First-principles data

Sc2InS, (11-20) film, about 9 Å thick (on the ordered crystal's own axes), with O for the outermost S by HSEsol => work function 2.95 eV
Ca4PtBiO (space group I4mm, no. 107) by PBEsol => density of states within about 0.4 eV of the Fermi level 0.329 states/eV per atom
CsAgBiCl6 (space group C2, no. 5), (100) surface, t_film = 10.7 Å by HSEsol (remark: doubtful: the cells may differ in a second way, such as a distortion that only some of them made, so their differences needn't come from the stated change) => work function 6.31 eV
Nb2CuAl3 (space group P63/mmc, no. 194), (10-10) surface, t_film = 4.4 Å by mBEEF (remark: doubtful: it includes the strain energy of another functional's geometry) => surface energy 2.10 J/m²
Sc3ZrSb2 (space group P-4m2), neutral Zr-on-Sc antisite (5-fold site), 24-atom cell, from the pure elements by r²SCAN => formation energy 0.49 eV
Hf2Zr2S3Se5 (space group P1, no. 1), As(Se) (site 4 of 5), 1 out of 10 by r2SCAN+D3(BJ)-ATM (remark: doubtful: it includes the strain energy of another functional's geometry) => substitution energy 2.29 eV
ScHfZrZn3 (space group I4/mmm) by vdW-DF3-opt1 => density of states within about 0.4 eV of the Fermi level 0.736 states/eV per atom
Mg4N2HF (space group Imma, no. 74) by PET-MAD-S 1.6 (machine-learned potential) => formation energy -1.29 eV per atom
Rb2MgZn2Se4 (space group C2/m) by r²SCAN (remark: doubtful) => hole mass (harmonic mean over directions) 1.227 m_e
Hf2NiSi2 (space group P4/mbm, no. 127) by PBEsol => elastic constant C33 272.8 GPa, elastic constant C44 136.2 GPa, Poisson's ratio (Hill average) 0.254, longitudinal speed of sound in a polycrystal 5.458 km/s, transverse speed of sound in a polycrystal 3.133 km/s, elastic Debye temperature 417.2 K
FeCo5 (space group P-3m1), (10-10) surface, 13.6 Å film by PBEsol (remark: doubtful: the cells may differ in a second way, such as a distortion that only some of them made, so their differences needn't come from the stated change) => surface energy 2.43 J/m²
MgY2Sc (space group P4mm, no. 99), Mg(Sc)⁰, 32-atom supercell by r²SCAN => density of states within about 0.4 eV of the Fermi level 1.305 states/eV per atom
Ag3Al (space group C2/c, no. 15) by r²SCAN => density of states within about 0.4 eV of the Fermi level 0.276 states/eV per atom
InAl2N3 (space group Imm2, no. 44), (010) surface, t_film = 14.6 Å by TM => calculated band gap 1.49 eV
Y6AuAg5 (space group P2/m), (001) surface, 7.6 Å film by HSE06 => work function 3.25 eV
wurtzite-stannite Cu2ZnGeS4, Br(S) (site 2 of 3), 1 out of 16 by PBEsol => calculated gap between filled and empty levels 0.000 eV
Sc5RhAg4 (space group P4/mmm, no. 123), Ti(Sc) (next to 8 Ag), 1 out of 20 by MACE-MPA-0 (machine-learned potential) => substitution energy 0.93 eV
chalcopyrite CuAlS2, Zr(Al), 1 out of 10 by HSE06 => calculated widest gap near the Fermi level 1.511 eV, calculated gap between filled and empty levels 1.497 eV, net spin moment of the cell 1 μB, largest spin moment on one atom 0.564 μB [lab value: undoped CuAlS2 (I-42d): band gap 3.49 eV (300 K, optical)]
Ta2NbAl2 (space group P4/mbm, no. 127), (101) surface, t_film = 12.4 Å by PET-MAD-S 1.6 (machine-learned potential) => surface energy 2.70 J/m²
Mg3LaRh8 (space group Cm, no. 8), V(Rh)⁰ (site 2 of 4), 36-atom supercell by HSE06 => density of states within about 0.4 eV of the Fermi level 0.539 states/eV per atom
Ga2BN2P (space group Imm2, no. 44), (100) surface, t_film = 4.8 Å by r2SCAN+rVV10 => surface energy 1.57 J/m²
AgTlGeF6 (space group F-43m), neutral Ag-on-Tl antisite, 36-atom cell by WC => calculated widest gap near the Fermi level 2.870 eV, calculated gap between filled and empty levels 2.870 eV
SrZnSn2 (space group P21/m, no. 11), (010) surface, t_film = 6.8 Å by PBEsol (remark: doubtful: the reference from which the result counts may be unsound) => surface energy 0.66 J/m²
TaNbWCo9 (space group C2, no. 5), Ti(Nb), 1 out of 4 by PET-OMat-S (machine-learned potential) => substitution energy -0.54 eV